Calculated properties

Task: estimate the r2SCAN result for GaSi3Sr2 [P6/mmm].
Answer: density 3.93 g/cm³, energy above competing phases 29 meV/atom, cohesive energy 3.86 eV/atom and states at Fermi level 0.42 per eV per atom

Task: estimate the r²SCAN, of the electrons alone, at long wavelengths result for HN2P [P1].
Answer: refractive index 1.614 and birefringence 0.012

Task: estimate the r²SCAN+rVV10 result for UO2Cl2 [Pnma].
Answer: shear modulus 19 GPa and Young's modulus 47 GPa

Task: estimate the r²SCAN+U result for As2CoO6 [P-31m].
Answer: theoretical least direct gap 3.10 eV

Q: What does r2SCAN give for rhombohedral AlBiO3 [R3c]?
A: The shear modulus is 72 GPa and the Young's modulus is 182 GPa.

Q: What does r2SCAN give for SrZn2 [P42/mmc]?
A: The density is 4.80 g/cm³, the energy above competing phases is -17 meV/atom, the cohesive energy is 1.83 eV/atom and the states at Fermi level is 0.64 per eV per atom.

Q: What does r2SCAN give for Ba2La2O12W2Zn [R-3]?
A: The volume is 13.5 Å³/atom.

Task: estimate the r2SCAN result for SrNb2V2O11 [R-3m].
Answer: net magnetic moment 0.00 μB/atom

Q: What does r²SCAN+rVV10 give for S3Sb2 [Ama2]?
A: The net magnetic moment is 0.00 μB/atom.

Task: estimate the r2SCAN result for LiO3Os [R-3].
Answer: net magnetic moment 0.00 μB/atom

Q: What does r2SCAN give for Li3S4Ta [P42/nmc]?
A: The formation energy is -1.29 eV/atom.

Q: What does HSEsol give for NaNbS2 [P63/mmc]?
A: The net magnetic moment is 0.00 μB/atom.

Q: What does r2SCAN give for LiMnN [P21/c]?
A: The volume is 10.2 Å³/atom.

Q: What does r²SCAN+rVV10 give for LiHCO3·H2O [P-1]?
A: The theoretical least direct gap is 6.25 eV.

Task: estimate the r2SCAN result for InGaCm2O6 [P21/c].
Answer: bulk modulus 179 GPa

Q: What does PBE give for EuRu2Si2 [I4/mmm]?
A: The net magnetic moment is 1.38 μB/atom.

Q: What does r2SCAN give for MgO6Pb2W [Pnnm]?
A: The net magnetic moment is 0.00 μB/atom.

Q: What does PBE give for BaCoIO6 [P312]?
A: The volume is 14.8 Å³/atom.

Measurements on LaO3V (Pnma) find a volume of 12.08 Å³/atom (diffraction).
Task: estimate the r²SCAN+rVV10 result for orthorhombic LaO3V.
Answer: volume 11.9 Å³/atom

Q: What does r2SCAN give for Heusler AlFeNi2?
A: The density is 7.17 g/cm³, the energy above competing phases is 48 meV/atom, the cohesive energy is 4.74 eV/atom and the states at Fermi level is 0.96 per eV per atom.

Q: What does r2SCAN give for BaO6PbTc2 [Fm-3m]?
A: The net magnetic moment is 0.00 μB/atom.

Task: estimate the r2SCAN result for MgAl3GeS5 [P-3m1] (remark: the crystal is unstable).
Answer: energy to give off solid S 1.68 eV per S atom

Task: estimate the r²SCAN+U result for FeAlO3 [Pna21].
Answer: formation energy -2.53 eV/atom

Task: estimate the PBE result for VBe12 [I4/mmm].
Answer: volume 8.3 Å³/atom